First-principles data

compound	symmetry	system	theory	V/N [Å³ per atom]	measured
RuO2	P42/mnm	+0.75% uniaxial strain along [110]	GGA-PBE	10.8	unstrained RuO2 (P42/mnm): volume = 10.46 Å³/atom (diffraction)
Cs2AgSbCl6 double perovskite	Fm-3m	-	GGA-PBE	32.1	volume = 30.32 Å³/atom (213 K, diffraction)
L12 ZrIr3	Pm-3m	-	DFT-LDA	15.1	volume = 15.29 Å³/atom (diffraction)
vacancy-ordered double perovskite cesium hexachlorostannate	-	-	SevenNet-0 (machine-learned potential)	34.7	volume = 30.77 Å³/atom (diffraction)
niobium carbide	P-6m2	-	GGA-PBEsol	11.3	NbC (Fm-3m): volume = 11.16 Å³/atom (diffraction)
lithium iodide	Fm-3m	(001)-plane biaxial strain: -0.75%	PBE+D3	26.2	unstrained LiI (Fm-3m): volume = 27.00 Å³/atom (diffraction)
CaRh2P2	I4/mmm	-	GGA-PBEsol	15.3	-
magnesium germanium nitride	R-3m	(0001)-plane biaxial strain: +3%	GGA-PBEsol	10.0	-
collapsed tetragonal Ca122	I4/mmm	-	DFT-LDA	15.3	-
cubic dicalcium germanide	-	-	GGA-PBE	31.3	Ca2Ge (P63mc): volume = 31.39 Å³/atom (diffraction)
fluorite cadmium fluoride	-	-	SCAN	13.0	volume = 13.03 Å³/atom (diffraction)
beta-cadmium indium selenide	I-4	-	DFT-LDA	26.8	-
TiTaRu2	P4/mmm	-	GGA-PBEsol	14.8	-
LaCu2	P6/mmm	-	r2SCAN+SOC	20.6	volume = 20.81 Å³/atom (diffraction)
Al2PAs	P-4m2	+1% biaxial strain in the (001) plane	GFN1-xTB (tight binding)	21.6	-
SrSi2	P6/mmm	-	r²SCAN	22.7	SrSi2 (P4332): volume = 23.26 Å³/atom (diffraction)
B32 LiZn	-	-	PET-MAD-S 1.6 (machine-learned potential)	14.2	volume = 15.14 Å³/atom (diffraction)
NbZrN2	P4/nmm	-	GGA-PBEsol	11.1	-
CsK2P	Fm-3m	-	r²SCAN	33.6	-
CrB-type niobium monoboride	-	-	GGA-PBEsol	11.2	volume = 11.39 Å³/atom (diffraction)
fluorite-type nickel disilicide	-	at a pressure of 15 GPa	GGA-PBE	12.4	NiSi2 (Fm-3m) at ambient pressure: volume = 13.17 Å³/atom (diffraction)
A15 V3Sn	Pm-3n	-	GGA-PBE	15.3	volume = 15.23 Å³/atom (diffraction)
CaC2	I4/mmm	+2.4% biaxial strain in the (100) plane	r²SCAN	16.6	unstrained CaC2 (P-1): volume = 16.32 Å³/atom (diffraction)
Nb	Im-3m	+0.75% biaxial strain in the (001) plane	DFT-LDA	17.4	unstrained Nb (Im-3m): volume = 17.98 Å³/atom (diffraction)
niobium diarsenide	C2/m	-	DFT-LDA	17.4	volume = 18.01 Å³/atom (295 K, diffraction)
hcp lutetium	-	-	GGA-PBE	29.1	volume = 29.69 Å³/atom (diffraction)
BeCdSSe	P3m1	(0001)-plane biaxial strain: -2.25%	GGA-PBEsol	19.9	-
SrAlGeH	P3m1	(0001)-plane biaxial strain: +2%	SevenNet-0 (machine-learned potential)	20.3	-
FeB-type TiSi	Pnma	-	GGA-PBEsol	14.5	-
1T-lithium titanium disulfide	P-3m1	(11-20)-plane biaxial strain: +1.6%	GGA-PBE	16.4	unstrained LiTiS2 (P-3m1): volume = 16.03 Å³/atom (diffraction)
zinc-blende CdSe	F-43m	at 1.5 GPa	r²SCAN	28.0	CdSe (P63mc) at ambient pressure: volume = 28.05 Å³/atom (diffraction)
alpha-tin	-	(110)-plane biaxial strain: +0.8%	PET-OMat-S (machine-learned potential)	37.2	unstrained Sn (Fd-3m): volume = 34.19 Å³/atom (diffraction)